r2SCAN run on stannite Cu2ZnGeSe4 in I-42m finished: atomic volume = 21.8 Å³ per atom; vs measured: volume 21.73 Å³/atom (diffraction)
PBEsol run on AlB2P2As in I-4m2, -1.5% biaxial strain parallel to (100) finished: lowest optical-branch frequency at the BZ center (negative for an imaginary mode) = 136.8 cm⁻¹, directionally averaged lattice thermal conductivity κL at 300 K = 117.9 W m⁻¹ K⁻¹, phonon thermal conductivity κph in the plane normal to c at 300 K = 140.7 W m⁻¹ K⁻¹, mean κ_lat of the monoisotopic crystal at T = 300 K = 120.2 W m⁻¹ K⁻¹
PBEsol run on ordered ZnGe0.5Si0.5N2 in I-4 (remark: without LO-TO splitting) finished: highest optical phonon frequency at Γ = 823 cm⁻¹
MACE-MPA-0 (machine-learned potential) run on Ag3GaP2O8 in C2/m finished: E_form = -1.64 eV per atom
PBEsol run on In3Al2P5 in I-4m2 finished: polycrystalline shear wave velocity = 3.050 km s⁻¹, θD from the mean sound velocity = 354.7 K
r2SCAN run on GeSi6C in R3m, at 15 GPa (remark: without LO-TO splitting) finished: highest optical phonon frequency at Γ = 816 cm⁻¹
PBEsol run on Ti3Ta3C2N4 in P3m1 finished: E_form = -1.30 eV per atom
HSE06 run on Bi2WO6 in Aea2, at 6 GPa finished: theoretical smallest valence-to-conduction band gap at the same k-point = 2.863 eV
PBEsol run on LaAu2Cu2 in I4/mmm (remark: without LO-TO splitting) finished: highest optical phonon frequency at Γ = 178 cm⁻¹
HSE06 run on Fe4Al3Ge in P4/mmm (remark: doubtful: it relaxed to a cell whose proportions differ from the given one's by over 8%) finished: lowest optical-branch frequency at the BZ center (negative for an imaginary mode) = -81.94 cm⁻¹
PBEsol on HSE06 bands with spin–orbit coupling run on Hf2CN4 in P-3m1, -1% uniaxial strain along [0001] finished: orientation-averaged electron mobility at 300 K = 21.50 cm² V⁻¹ s⁻¹, μe along the stress axis at 300 K = 7.234 cm² V⁻¹ s⁻¹, mean electron mobility transverse to the applied stress at 300 K = 28.63 cm² V⁻¹ s⁻¹
HISS run on Rb2AsOF5 in I4mm finished: theoretical smallest valence-to-conduction band gap at the same k-point = 6.521 eV
PET-OMAD-S (machine-learned potential) run on Ti5Sn in Cmmm (remark: doubtful: it relaxed to a cell whose proportions differ from the given one's by over 8%) finished: E_form = -0.22 eV per atom
r2SCAN run on CdSnAs2 in P-4m2, -1.2% biaxial strain parallel to (001) (remark: doubtful: two programs disagree under PBEsol) finished: E_strained − E_unstrained = 2.000 meV atom⁻¹, average in-plane normal stress (+ tensile, − compressive) = -0.902 GPa
r2SCAN+rVV10 run on Y2IrSi in Amm2 finished: density of electronic states g(E) within roughly 0.2 eV on either side of the Fermi level = 0.627 states/eV per atom, average Fermi velocity = 3.358 10⁵ m/s
HSE06 run on La3YIn4O12 in Pm finished: CBM effective mass = 0.41 m0